Computed values

C10H18AuClCuN4O4 (space group C2221) by r2SCAN+rVV10 => computed Eg^dir 1.81 eV, computed SOC-corrected band gap 1.80 eV
InAsSe3 (space group Cmc21, #36) by GW (G₀W₀@r2SCAN) => computed Eg^dir 1.80 eV, Z_VBM 0.76, Z(CBM) 0.77, computed SOC-corrected band gap 1.21 eV, computed lowest direct energy gap with spin–orbit effects 1.67 eV
NaSnP (space group P3m1) by r2SCAN+rVV10 => computed Eg^dir 1.73 eV, computed SOC-corrected band gap 0.88 eV; vs experimental value: NaSnP (P63mc): band gap = 0.95 eV (powder, diffuse reflectance)
SrCuSbTe3 (space group P21/m, #11) by hybrid DFT (HSE06) => computed Eg^dir 1.12 eV, computed SOC-corrected band gap 0.86 eV, computed lowest direct energy gap with spin–orbit effects 0.91 eV
NdMnO4 (space group I41/amd, #141) by r2SCAN+U (remark: 4f levels left out) => computed Eg^dir 1.94 eV
PF5 (space group P63/mmc) by hybrid DFT (HSE06) => computed Eg^dir 10.11 eV, computed SOC-corrected band gap 10.09 eV
Na2OsF6 (space group P-31m, #162) by hybrid DFT (HSE06) => computed Eg^dir 2.29 eV
NaFeCl4 (space group P212121, #19) by hybrid DFT (HSE06) => computed Eg^dir 3.65 eV